How well do first-principles methods describe NdOCl (P4/nmm)?

Volume
- calculated, r2SCAN: 18.62 Å³/atom
- calculated, r2SCAN0: 18.46 Å³/atom
- calculated, PBE0: 18.6 Å³/atom
- calculated, PBEsol: 17.49 Å³/atom
- calculated, PET-OMat-S (machine-learned potential): 18.86 Å³/atom
- calculated, LDA: 17.48 Å³/atom
- calculated, MACE-MPA-0 (machine-learned potential): 18.78 Å³/atom
- calculated, HSE06: 18.61 Å³/atom
- calculated, PBE: 18.96 Å³/atom
- calculated, r2SCAN+rVV10: 18.34 Å³/atom
- measured: 18.25 Å³/atom (diffraction)

Lattice constant c
- calculated, PBEsol: 6.701 Å
- measured: 6.782 Å (PbFCl type)
- measured: 6.774 Å (295 K, powder X-ray diffraction)

Lattice constant a
- calculated, PBEsol: 3.957 Å
- measured: 4.014 Å (powder X-ray diffraction)

Formation energy
- calculated, r2SCAN: -3.39 eV/atom
- calculated, PBE0: -3.24 eV/atom
- calculated, LDA: -3.353 eV/atom
- calculated, r2SCAN+rVV10: -3.471 eV/atom
- calculated, HSE06: -3.209 eV/atom
- calculated, r2SCAN0: -3.485 eV/atom
- calculated, PBE: -3.03 eV/atom
- measured: -241.7 kcal/mol, or -3.494 eV/atom (formation enthalpy, 298 K)
- measured: -1005.8 kJ/mol, or -3.4748 eV/atom (formation enthalpy, tetragonal, 298 K)
- measured: -1010 kJ/mol, or -3.489 eV/atom (formation enthalpy, powder, 298 K, oxide melt drop solution calorimetry)
- measured: -1000 kJ/mol, or -3.456 eV/atom (formation enthalpy, powder, average of published experimental values)